First-principles data

We ran r²SCANh on zinc-blende LiBr and found that its magnetic moment is 0.00 μ_B/atom.
We ran r2SCAN on K2Pb2O3 in I213 and found that its high-frequency dielectric constant ε∞ (r2SCAN) is 4.69.
When Ac2Ra3O6 in P-3m1, no. 164 is calculated with r2SCAN, the B0 is 83 GPa.
When NbInS2 in P-6m2, no. 187 is calculated with r2SCAN, the ρ_calc is 5.60 g cm⁻³, the ΔE vs. competing phases is 38 meV atom⁻¹, the cohesive energy is 4.69 eV atom⁻¹ and the DOS at the Fermi level is 0.40 per eV per atom.
When elpasolite LaNaCs2I6 is calculated with HSE06, the calculated Eg^dir is 4.22 eV.
We ran PBE on Co3La2Ge5 in Ibam, no. 72 (no spin) and found that its ρ_calc is 7.69 g cm⁻³, its cohesive energy is 4.80 eV atom⁻¹ and its DOS at the Fermi level is 0.84 per eV per atom.
When Ba3Sc4O9 in R-3m is calculated with r2SCAN, the magnetic moment is 0.00 μ_B/atom.
We ran PBE on Hf2VO6 in P42/mnm and found that its largest atom-resolved magnetic moment is 0.80 μB, its μ_0M_s is 0.11 T and its energetic preference for ferromagnetism over the lowest-lying alternative ordering is 4 meV per magnetic atom.
When Ni5F12 in P2/m, no. 10 is calculated with r²SCAN+U, the formation energy per atom is -2.02 eV atom⁻¹.
When AlPd2NaO6 in Cmcm, no. 63 is calculated with r²SCAN+rVV10, the magnetic moment is 0.00 μ_B/atom.
When Mn4GeS8 in F-43m, no. 216 is calculated with PBEsol, the largest atom-resolved magnetic moment is 0.93 μB, the μ_0M_s is 0.23 T, the absolute spin polarisation at the Fermi level is 45 % and the energetic preference for ferromagnetism over the lowest-lying alternative ordering is 20 meV per magnetic atom.
When rhombohedral BiBaO3 is calculated with r2SCAN, the mean atomic volume is 16.6 Å3/atom. In the lab, it shows a volume of 16.52 Å³/atom (diffraction).
When Na4K2Te3 in I4/mmm, no. 139 is calculated with HSE06, the calculated Eg is 2.78 eV.
When Bi2RbF7 in P-3m1, no. 164 is calculated with HSE06, the mean atomic volume is 15.7 Å3/atom.
When AlMgLa3SrO8 in Amm2, no. 38 is calculated with r2SCAN, the mean atomic volume is 13.2 Å3/atom.
When Li3TaS4 in P-43m is calculated with PBE, the ρ_calc is 2.41 g cm⁻³, the ΔE vs. competing phases is -26 meV atom⁻¹ and the cohesive energy is 4.35 eV atom⁻¹.
When C8H6O4S2 in P-1 is calculated with r²SCAN+D4, the formation energy per atom is -0.40 eV atom⁻¹.
When VHgAgO4 in Fdd2, no. 43 is calculated with r²SCAN+U, the mean atomic volume is 14.6 Å3/atom. Measurements on VHgAgO4 (C2) find a volume of 14.04 Å³/atom (293 K, diffraction).
We ran HSE06 on Ag2Tl2GeTe4 in Fmm2, no. 42 and found that its calculated Eg^dir is 0.91 eV.
When Pb2SrBa2O7 in Cmc21, no. 36 is calculated with r2SCAN, the ΔE vs. competing phases is 23 meV atom⁻¹.
When Ru3NbB in Pm-3m, no. 221 is calculated with PBE, the magnetic moment is 0.00 μ_B/atom.
We ran r2SCAN on ScGeBO5 in C2/c, no. 15 and found that its ρ_calc is 4.75 g cm⁻³, its ΔE vs. competing phases is 61 meV atom⁻¹ and its cohesive energy is 6.20 eV atom⁻¹.
We ran r2SCAN on TiO2 in Fd-3m and found that its formation energy per atom is -3.15 eV atom⁻¹. When TiO2 (phase not stated) is measured, the formation enthalpy is -944.7 kJ/mol (298 K).
When As6Br6O4Se2 in C2, no. 5 is calculated with r²SCAN+D4, the formation energy per atom is -0.64 eV atom⁻¹.